Pd2Au8Ag, (110) film, film thickness ~8 Å, plane indexed on the ordered lattice, Hg replacing the outermost Au atoms
functional: N12
work function Φ: 4.4 eV

Sn3O4 (P21/c), substitutional lithium impurity at the tin site (LiSn) (6-fold site), 1 out of 12
functional: rVV10
computed widest DOS gap near the Fermi level EF: 1.134 eV
computed HOMO-LUMO energy gap ΔEHL: 0.000 eV
expt.: Sn3O4 (P21/c): band gap = 2.46 eV (powder, nanostructure, UV-vis diffuse reflectance)

MnCo2Sn (Fm-3m), W substituting for Mn, 1 in 8
functional: DFT (PBEsol)
substitutional energy: 0.8 eV

Mn4CuS8 (F-43m)
functional: r2SCAN meta-GGA
remark: not the ground state
heat of formation: -0.8 eV atom⁻¹

Li2CaAg2As2 (R-3m)
functional: r2SCAN meta-GGA
heat of formation: -0.7 eV atom⁻¹

Pt3In7 (Im-3m), substitutional aluminum impurity at the platinum site (AlPt), 1 out of 12
functional: HSE06 hybrid DFT
remark: doubtful: it includes the strain energy of another functional's geometry
substitutional energy: 2.2 eV

Ti3AuAl2(100) slab (Cmmm), film thickness 5.8 Å
functional: DFT (PBEsol)
density of states N(E) averaged over approximately EF ± 0.2 eV: 1.316 states/eV per atom

VNiGe (Pnma), (001) surface, 7.0 Å film
functional: DFT (PBEsol)
density of states N(E) averaged over approximately EF ± 0.2 eV: 1.081 states/eV per atom

RbBeI3 (C2/m)
functional: HISS
computed widest DOS gap near the Fermi level EF: 5.322 eV
computed HOMO-LUMO energy gap ΔEHL: 5.322 eV

Np2Pt2In (P4/mbm)
functional: r2SCAN-L
net magnetic moment μ: 1.5 μ_B/atom

BaNiO3 (P63mc), Cs substituting for Ba, 1 in 6
functional: r2SCAN meta-GGA
remark: doubtful
substitutional energy: 5.1 eV

Na2AcBiSe4 (P2/m), neutral sodium-site vacancy (VNa) (site 2 of 2), 32 atoms per supercell, pure elements as reference
functional: r2SCAN meta-GGA
formation energy E_f: 3.1 eV

ZnGaBi (F-43m), (110) surface, 18.6 Å film
functional: DFT (PBEsol)
work function Φ: 4.2 eV

wolframite-type ScTaO4, substitutional molybdenum impurity at the tantalum site (MoTa), 1 out of 4
functional: DD-RSH-CAM
remark: doubtful
computed widest DOS gap near the Fermi level EF: 3.320 eV

Cu2Sb2Se5, neutral Se-on-Cu antisite in a sheet, 36-atom cell, from the pure elements
functional: DFT (PBEsol)
formation energy E_f: 0.8 eV

HfFe4Al (F-43m)
functional: SCAN+rVV10
density of states N(E) averaged over approximately EF ± 0.4 eV: 0.654 states/eV per atom
spin polarization near EF: -5.87 %
maximum local spin moment: 1.960 Bohr magnetons

MgZnSe2(100) slab (Pmn21), film thickness 4.1 Å
functional: HSE06+BSE
ground-state direct-exciton binding energy: 1.266 eV
lowest dipole-allowed exciton energy: 2.487 eV

SrTiN2 (P4/nmm), (100) surface, 5.8 Å film
functional: HSE12+SOC
computed smallest direct gap: 2.719 eV
expt.: bulk SrTiN2 (P4/nmm): band gap = 1.63 eV (polycrystal, optical absorption edge)

RuPdGa2(110) slab (P4/mmm), film thickness 6.5 Å
functional: HSE06 hybrid DFT
computed band gap: 0.0 eV

FeCoNi4S8 (I-4m2), substitutional nitrogen impurity at the sulfur site (NS) (next to 1 Co and 3 Ni), 1 out of 16
functional: DFT-LDA
remark: doubtful: it includes the strain energy of another functional's geometry
substitutional energy: 2.1 eV

BaAg2Sn2 (I4/mmm), (100) surface, 9.6 Å film
functional: DFT (PBEsol)
surface energy σ: 0.8 J m-2

YScGe2 (Pmc21), (010) surface, 5.6 Å film
functional: HSE06 hybrid DFT
density of states N(E) averaged over approximately EF ± 0.2 eV: 0.755 states/eV per atom

Mn6Ga5Al(010) slab (Cmmm), film thickness 11.4 Å
functional: DFT (PBEsol)
net magnetic moment μ: 1.3 μ_B/atom

Ti2TaZn(110) slab (P4/mmm), film thickness 9.1 Å
functional: DFT (PBEsol)
computed band gap: 0.0 eV